Tl3BiF6 (Fm-3m) | DFT-PBEsol | orientationally averaged effective hole mass (harmonic average): 0.390 m_e
HfGe2Si3N8 (Cm), +2.4% uniaxial strain along [001] | DFT-PBEsol (remark: doubtful) | orientationally averaged effective hole mass (harmonic average): 0.816 m_e
SnGe2C3 (#9), P1 ordered phase | DFT (LDA) | orientationally averaged effective hole mass (harmonic average): 0.319 m_e
Ta2O5 (#55), [010]–[100] shear strain: +1.12% | DFT-PBE (remark: doubtful) | orientationally averaged effective hole mass (harmonic average): 4.814 m_e
TiHfO4 (Cmmm), +1.6% biaxial strain in the (001) plane | DFT (LDA) | orientationally averaged effective hole mass (harmonic average): 2.336 m_e | strain energy E_s: 6.695 meV per atom | average of the two in-plane principal stresses (tension taken as positive): 6.258 GPa
BaPbHf2O6 (#123), at a pressure of 5 GPa | DFT (LDA) (remark: doubtful) | orientationally averaged effective hole mass (harmonic average): 1.443 m_e
h-BN (P63/mmc), +1.6% uniaxial strain along [11-20], other dimensions held | DFT-PBEsol (remark: doubtful) | orientationally averaged effective hole mass (harmonic average): 0.949 m_e
Sc4Al3N7 (#8) | DFT-PBEsol | orientationally averaged effective hole mass (harmonic average): 0.419 m_e
WZ InP, (11-20) biaxial strain, ε = -1% | PBE+D3 | orientationally averaged effective hole mass (harmonic average): 0.164 m_e; vs experiment: InP (P63mc): hole mass 0.81 m_e (nanostructure, along c, magneto-photoluminescence up to 29 T)
rock-salt CsF (Fm-3m), at 2 GPa | WC | orientationally averaged effective hole mass (harmonic average): 1.711 m_e
GeSiO4 (#3), [001] axis strained uniaxially by -0.5% | DFT-r2SCAN (remark: doubtful) | orientationally averaged effective hole mass (harmonic average): 4.639 m_e
C5SiN8 (#82) | DFT-PBE | orientationally averaged effective hole mass (harmonic average): 1.750 m_e
Sb2SSeTe (R3m), +1.5% biaxial strain in the (0001) plane, other dimensions held | PBE+D3 | orientationally averaged effective hole mass (harmonic average): 0.237 m_e | strain energy E_s: 4.328 meV per atom | average of the two in-plane principal stresses (tension taken as positive): 1.588 GPa
Ge2SbAsTe5 (#156) | DFT (LDA) (remark: doubtful: the gap is so narrow that the bands may be inverted) | orientationally averaged effective hole mass (harmonic average): 0.038 m_e
Bi2FeAlO6 (R3) | rSCAN (remark: doubtful) | orientationally averaged effective hole mass (harmonic average): 2.017 m_e
matlockite (PbFCl) (#129), at a pressure of 4 GPa | DFT-PBE (remark: doubtful) | orientationally averaged effective hole mass (harmonic average): 0.893 m_e
Si2GeO6 (#21), (001) biaxial strain, ε = -1.6% | BLYP (remark: doubtful) | orientationally averaged effective hole mass (harmonic average): 2.442 m_e
LiLaSn2O6 (Fm-3m) | WC (remark: doubtful) | orientationally averaged effective hole mass (harmonic average): 1.233 m_e
Li5AgCl6 (#164) | DFT-PBE | orientationally averaged effective hole mass (harmonic average): 3.507 m_e
InI3, freestanding sheet | DFT-PBE (remark: doubtful) | orientationally averaged effective hole mass (harmonic average): 0.707 m_e
Ta3NbO10 (#6), +3.6% equibiaxial strain in (001), other strain components zero | DFT (LDA) (remark: doubtful) | orientationally averaged effective hole mass (harmonic average): 5.262 m_e
Sc2AlGaO6 (#8), (010) biaxial strain, ε = +2.4% | optB88-vdW (remark: doubtful) | orientationally averaged effective hole mass (harmonic average): 4.292 m_e
Pb2InTaO6 (#87) | DFT-PBEsol | orientationally averaged effective hole mass (harmonic average): 0.941 m_e
W3MoS3Se5 (#156), (0001) biaxial strain, ε = -2.4% | GFN1-xTB (tight binding) (remark: doubtful) | orientationally averaged effective hole mass (harmonic average): 2.143 m_e